Calculated properties

Compound; Space group; System; Functional; Remark; Formation energy [eV/atom]; measured
Rb4PtPdF12; R-3m; -; PBEsol; doubtful: it includes the strain energy of another functional's geometry; -2.14; -
TaRu3; #221; -; PBEsol; doubtful: it includes the strain energy of another functional's geometry; -0.16; -
Bi2RuFeO6; P4/mmm; -; r2SCAN; doubtful: it includes the strain energy of another functional's geometry; -1.08; -
VWO5; #107; -; r2SCAN; -; -2.25; -
BaAl2HfO6; #11; -; PBEsol; -; -2.95; -
RuPtCuAl3; #47; -; PBE; doubtful: it includes the strain energy of another functional's geometry; -0.33; -
Sc2In3GaN6; Cm; -; PET-OMat-S (machine-learned potential); -; -0.48; -
SrCaTi2O6; P4/mmm; -; PBE; doubtful: it includes the strain energy of another functional's geometry; -3.20; -
BNbC2; #160; -; r2SCAN; doubtful: it includes the strain energy of another functional's geometry; 0.48; -
In4Ga3BN8; Pm; -; rev-vdW-DF2; doubtful: it includes the strain energy of another functional's geometry; -0.15; -
NaGe3P3; Pmc21; -; LDA; -; -0.17; -
MnNiSi; Pnma; -; MACE-MPA-0 (machine-learned potential); -; -0.52; -
GeBi2Te4; #119; -; PBEsol; -; -0.04; GeBi2Te4 (R-3m): formation enthalpy -149.8 kJ/mol (powder, 298 K, EMF of concentration cells)
Rb3La2P3; #166; -; PBEsol; -; -0.40; -
Zr3CN2; #139; -; WC; doubtful: it includes the strain energy of another functional's geometry; -1.65; -
NaLiB2O4; #82; I-4 site ordering, fraction of unlike pairs = 33%; PBE; -; -2.26; -
HfSi4C5; #156; -; optB88-vdW; doubtful: it includes the strain energy of another functional's geometry; -0.19; -
CaCoCO2; #123; -; PBE; -; -0.64; -
VMoGe2Si2; F222; -; PBEsol; doubtful: it includes the strain energy of another functional's geometry; -0.33; -
GeTaVS6; -; sheet; PBEsol; doubtful: it includes the strain energy of another functional's geometry; -0.69; -
GaVCGe; P3m1; -; PBEsol; doubtful: it includes the strain energy of another functional's geometry; 0.33; -
Nb2Cd3Sb4; #215; -; LDA; doubtful: it includes the strain energy of another functional's geometry; 0.38; -
ordered Ga0.5Al0.5N; #6; -; PET-OMat-S (machine-learned potential); -; -0.64; -
Pb2GeSe3; P3m1; P3m1 order with 33% unlike pairs; PBEsol; -; -0.42; -